Simulation summary

compound	space group	case	method	remark	result	measured
GeSi7	R3m, No. 160	-	DFT (PBEsol)	-	density 2.745 g/cm^3; mean nearest-neighbor separation 2.357 Å; cell parameter a 3.862 Å; lattice constant c 37.83 Å; average of the 4 shortest interatomic distances from the Ge site 2.383 Å	-
PbGeO3	R32	-	MACE-MPA-0+D3(BJ) (machine-learned potential)	-	bulk modulus K 134 GPa	PbGeO3 (Pm-3m): bulk modulus = 196 GPa (powder, Birch-Murnaghan fit to diamond-anvil-cell P-V data)
Ti3VSi4	Pmmm, No. 47	-0.5% isotropic strain within the (001) plane	DFT (PBEsol)	-	cell parameter a 3.482 Å; cell length b 4.163 Å; lattice constant c 7.554 Å; density 4.653 g/cm^3; mean nearest-neighbor separation 2.556 Å; min. V–1NN distance 2.539 Å	-
In3PAsSb	Imm2, No. 44	-	MACE-MPA-0 (machine-learned potential)	-	mean atomic volume 30.6 A^3/atom	-
HfNiSi	F-43m	at 16 GPa	DFT (r2SCAN)	-	mean atomic volume 14.6 A^3/atom	-
Al2CuNi	P3m1, No. 156	-	SevenNet-0 (machine-learned potential)	-	lowest ω_opt(Γ) (< 0 if imaginary) 98.78 cm⁻¹	-
CuAu-ordered Ga2PAs	P-4m2	-	DFT (PBEsol)	-	bulk modulus K 79 GPa	-
TaLaO4	P-4m2, No. 115	fixed YTaO4 cell	DFT (PBE)	without LO-TO splitting	maximum zone-center phonon frequency (no LO-TO splitting) 711 cm⁻¹	unstrained TaLaO4 (P21/c): highest zone-centre phonon = 832 cm⁻¹ (polycrystal, 97.5% dense, infrared reflectivity fit)